Calculated properties

Crystal & Space group & Functional & Atomic volume [Å3/atom] & lab value \\
\hline
Cu$_{16}$Hg$_7$MnGe$_8$S$_{32}$ & Cm, no. 8 & r²SCAN & 19.8 & - \\
Mn$_3$Ga & I4/mmm, no. 139 & r²SCAN & 14.4 & - \\
La3MgAlS7 & P63 & HSE06 & 23.0 & - \\
ScNbNi$_2$Sn$_2$ & I$\bar{4}$2d, no. 122 & r2SCAN+rVV10 & 18.0 & - \\
CdAlSbSe & R3m, no. 160 & r²SCAN & 29.0 & - \\
SrAg$_2$GeS$_4$ & I222, no. 23 & r2SCAN+rVV10 & 22.2 & - \\
RuPd$_{16}$Si$_{15}$ & Cm, no. 8 & r²SCAN & 14.7 & - \\
InNb3O9 & P21/c & r²SCAN & 13.0 & - \\
In$_2$TeS$_2$ & I4$_1$md, no. 109 & HSEsol & 31.1 & - \\
hcp Fe & P63/mmc & r²SCAN & 12.2 & Fe (Im-3m): volume 11.78 Å³/atom (298 K, diffraction) \\
InMo$_3$S$_3$ & P6$_3$/m, no. 176 & r²SCAN & 20.8 & - \\
SmRuGe & P4/nmm & r²SCAN & 20.6 & SmRuGe (Pnma): volume 19.11 Å³/atom (diffraction) \\
BaNi$_2$Cd & Pmma, no. 51 & r²SCAN & 21.7 & - \\
LiMg$_6$Cu & I4/mmm, no. 139 & r²SCAN & 19.5 & - \\
Ni$_{16}$Ti$_7$MoO$_{32}$ & P$\bar{4}$3m, no. 215 & HSE06 & 10.4 & - \\
CuBe$_{15}$S$_{16}$ & I$\bar{4}$2m, no. 121 & r²SCAN & 14.7 & - \\
Cu2In2SeS3 & C2 & r2SCAN+rVV10 & 21.7 & - \\
SmFe2B6 & Immm & r²SCAN & 9.1 & - \\
Hf$_3$Cu$_2$Ge$_3$ & Cmcm, no. 63 & r²SCAN & 16.4 & - \\
Ag2In2Te3S & C2 & r²SCAN & 31.4 & - \\
orthorhombic SiP & Cmc21 & r2SCAN+rVV10 & 20.7 & volume 20.64 Å³/atom (293 K, diffraction) \\
Mg3NiO4 & Pm-3m & r2SCANh & 9.1 & - \\
TiAl$_{35}$As$_{18}$P$_{18}$ & Pm, no. 6 & r2SCANh & 21.7 & - \\
TbBiTe$_3$ & R3m, no. 160 & r2SCAN+rVV10 & 34.6 & - \\
Ti$_2$Rh$_5$Sn & Pbam, no. 55 & r²SCAN & 14.8 & - \\
ordered BeGe$_{0.5}$Si$_{0.5}$P$_2$ & I$\bar{4}$, no. 82 & r2SCAN+rVV10 & 17.0 & - \\
LuCo$_8$O$_4$(PO$_4$)$_3$F$_4$ & P1, no. 1 & r2SCAN+U & 11.5 & - \\
CrOF$_3$ & P4$_1$, no. 76 & r2SCAN+U & 11.8 & - \\
NaInS$_2$ & R$\bar{3}$m, no. 166 & r²SCAN & 20.9 & volume 20.76 Å³/atom (diffraction) \\
RaCaTi$_2$O$_6$ & P4/mmm, no. 123 & HSE06 & 12.2 & - \\
TbBiV$_2$O$_8$ & I$\bar{4}$m2, no. 119 & HSE06 & 13.8 & - \\
Mg$_2$BiN & Cmcm, no. 63 & r²SCAN & 18.9 & - \\